Calculated properties

Task: estimate the HSE06 result for a 2D sheet of BeSiCS (remark: doubtful).
Answer: electron affinity 4.21 eV

Q: What does r2SCAN give for Ca4SnPbO8 [P2/m] (-3% biaxial strain in the (100) plane, other dimensions held)?
A: The calculated minimum direct band gap is 2.811 eV.

Q: What does PBE give for orthorhombic Ag<sub>3</sub>Cu<sub>3</sub>Sn<sub>2</sub> [Amm2, orthorhombic]?
A: The ΔE<sub>f</sub> is 0.06 eV per atom.

Q: What does PBE+D3(BJ) give for VPtS2Se2 [C2/m] (+1% uniaxial strain along [001])?
A: The a is 11.98 Å, the b lattice parameter is 3.463 Å, the unit-cell parameter c is 6.188 Å, the calculated density is 6.880 g/cm^3, the mean NN distance is 2.421 Å and the shortest bond length from Pt to its first coordination sphere is 2.390 Å.

Q: What does PBEsol give for rhombohedral VTaC<sub>2</sub> [R-3m, rhombohedral]?
A: The mean density of states in a window of roughly ±0.2 eV centred on E<sub>F</sub> is 0.407 states/eV per atom and the Fermi-surface average of v<sub>F</sub> is 4.930 10⁵ m/s.

Task: estimate the PET-OMAD-S (machine-learned potential) result for lonsdaleite (C) [P6<sub>3</sub>/mmc, hexagonal] (remark: without LO-TO splitting).
Answer: highest optical phonon frequency at Γ 1279 cm⁻¹
Experiment gives C (diamond, Fd-3m) a highest zone-centre phonon of 1332 cm⁻¹ (single crystal, T2g, Raman).

Task: estimate the PET-MAD-S 1.6 (machine-learned potential) result for hexagonal ordered LaRu<sub>3</sub>Si<sub>0.5</sub>Ge<sub>1.5</sub> [P-6m2, hexagonal] (-1.2% biaxial strain in the (0001) plane).
Answer: strain energy 3.215 meV atom⁻¹ and average in-plane normal stress (+ tensile, − compressive) -2.541 GPa

Task: estimate the rev-vdW-DF2 result for Mo4S5Se3 [P3m1] (-2% biaxial strain in the (0001) plane).
Answer: m<sub>e</sub>* 0.71 m_e

Task: estimate the PBEsol result for Hf4WC5 [R-3m] (-0.5% biaxial strain in the (0001) plane).
Answer: strain along the (0001) plane normal 0.312 %

Task: estimate the PBEsol+D3 result for SnMgO2 [P4mm] (at 4 GPa) (remark: doubtful: it relaxed to a cell whose proportions differ from the given one's by over 8%).
Answer: calculated minimum direct band gap 1.358 eV

Q: What does PBEsol give for monoclinic ordered GeS<sub>0.25</sub>Se<sub>0.75</sub> [Pm, monoclinic] (+1% uniaxial strain along [100])?
A: The calculated bandgap energy is 0.82 eV.
In the lab, GeS0.25Se0.75 (alloy, Pnma) shows a band gap of 1.27 eV (nanostructure, diffuse reflectance).

Task: estimate the HSE06@PBE result for wurtzite AlSb (+2.4% biaxial strain in the (11-20) plane).
Answer: calculated minimum direct band gap 1.399 eV
Measurements on unstrained AlSb (F-43m) find a smallest direct gap of 2.22 eV (300 K).